Benchmark for KSnAs (P63mc)

Lattice constant c: lab: 12.824 Å (298 K, powder XRD); 12.845 Å (diffraction) | calculated: DFT (PBEsol) 12.73 Å; DFT (r2SCAN) 12.81 Å
Volume: lab: 31.13 Å³/atom (diffraction); 31.21 Å³/atom (diffraction) | calculated: PET-MAD-S 1.6 (machine-learned potential) 31.44 Å³/atom; AM05 31.82 Å³/atom; PBEsol+D3(BJ) 29.16 Å³/atom; MS2 31.31 Å³/atom; DFT-LDA 29.4 Å³/atom; WC 30.87 Å³/atom; optB86b-vdW 31.32 Å³/atom; DFT (r2SCAN) 31.67 Å³/atom; DFT (PBE) 32.68 Å³/atom; PET-OMat-S (machine-learned potential) 32.78 Å³/atom; rev-vdW-DF2 32.42 Å³/atom; vdW-DF3-opt2 31.3 Å³/atom; HSEsol 30.66 Å³/atom; DFT (PBEsol) 30.96 Å³/atom
Band gap: lab: 0.65 eV (optical gap, from a Tauc plot for an indirect gap, at an unstated temperature, by diffuse reflectance) | calculated: optB86b-vdW 0.39 eV; GW (G0W0@PBE) 0.55 eV; DFT (r2SCAN) 0.68 eV; rSCAN 0.63 eV; DFT (PBE) 0.34 eV; vdW-DF3-opt2 0.35 eV; DFT (PBEsol) 0.39 eV; an optimally tuned hybrid with spin-orbit coupling 1.02 eV; PBEsol+SOC 0.34 eV; rev-vdW-DF2 0.30 eV; hybrid DFT (HSE06) 0.91 eV; GW (G0W0@PBEsol) 0.50 eV; DFT-LDA 0.39 eV; revTPSS 0.48 eV
Lattice constant a: lab: 4.102 Å (diffraction) | calculated: DFT (PBEsol) 4.105 Å; DFT (r2SCAN) 4.139 Å